Computed values

compound  space group  case  functional  remark  result  experiment
TaMo8  I4/mmm  +2.25% shear strain between [001] and [100]  MACE-MPA-0 (machine-learned potential)  without LO-TO splitting  maximum zone-center phonon frequency (no LO-TO splitting) 258 cm⁻¹  -
SbCrO<sub>3</sub>  R3c, rhombohedral  -  vdW-DF-cx  -  atomic volume 11.6 Å³/atom  -
LaNi<sub>2</sub>Ge<sub>2</sub>  I4/mmm, tetragonal  -  r²SCAN+SOC  -  atomic volume 17.3 Å³/atom  -
TiNi<sub>4</sub>Ga  Cmmm, orthorhombic  same cell size and shape as ScNi<sub>4</sub>Ga  r2SCAN  -  mean density of states in a window of roughly ±0.2 eV centred on E<sub>F</sub> 0.804 states/eV per atom; ħω_p (directional average) 4.199 eV; orientation-averaged ρλ product 9.803 10⁻¹⁶ Ω m²  -
TiPt<sub>5</sub>P  P4/mmm, tetragonal  -  PBEsol+DMFT  -  largest lasting magnetic moment of any d shell in the paramagnetic regime 0.222 μB; largest instantaneous d-electron local moment 1.563 μB; m*/m<sub>band</sub> 1.111  -
Sn<sub>2</sub>OFBr  Cmme, orthorhombic  -  HSE06  doubtful: the cell's symmetry or starting geometry may have kept it from a lower structure  calculated minimum direct band gap 2.669 eV  -
Rb<sub>2</sub>PtSe<sub>2</sub>  Immm, orthorhombic  +2.4% equibiaxial strain in (100)  B3LYP  -  atomic volume 32.7 Å³/atom  -
double perovskite Ba<sub>2</sub>FeWO<sub>6</sub>  Fm-3m, cubic  -  LAK  -  mean density of states in a window of roughly ±0.2 eV centred on E<sub>F</sub> 0.209 states/eV per atom; spin polarisation in the vicinity of the Fermi level -100 %; largest local magnetic moment (spin contribution) 3.868 μB  Ba2FeWO6 (I4/m): ordered moment 3.49 μB (for Fe, 10 K, neutron powder diffraction)
Ge<sub>5</sub>C<sub>3</sub>  I-42m, tetragonal  -  SCAN+rVV10  -  formation energy from the elements 0.52 eV per atom  -
TiMoSi  Fmmm, orthorhombic  -  LDA  doubtful: it includes the strain energy of another functional's geometry  formation energy from the elements -0.59 eV per atom  -
BaPbTe2  R3m  -  LDA  -  atomic volume 36.4 Å³/atom  -
HfNbCN  P-6m2, hexagonal  -  HSE06  -  mean density of states in a window of roughly ±0.2 eV centred on E<sub>F</sub> 0.132 states/eV per atom  -
zinc telluride  P4<sub>2</sub>/mnm, tetragonal  -  r2SCAN  -  mean high-frequency relative permittivity 7.321; orientationally averaged refractive index in the long-wavelength limit 2.706  ZnTe (F-43m): electronic permittivity 7.28 (300 K), refractive index 2.79 (at 1064 nm)
Ta<sub>2</sub>P<sub>3</sub>  P-6m2, hexagonal  -  MACE-MPA-0 (machine-learned potential)  -  lowest zone-center optical phonon frequency (negative if imaginary) 76.48 cm⁻¹  -
Zr2AlN  R-3m  -  r2SCAN  -  atomic volume 16.4 Å³/atom  -
VCuPd<sub>2</sub>  P4/mmm, tetragonal  -  HSE06  doubtful: the cell and its end members may not have kept one structure  excess enthalpy over a mechanical mixture of P4/mmm VCu<sub>3</sub> and P4/mmm VPd<sub>3</sub> -102.0 meV atom⁻¹  -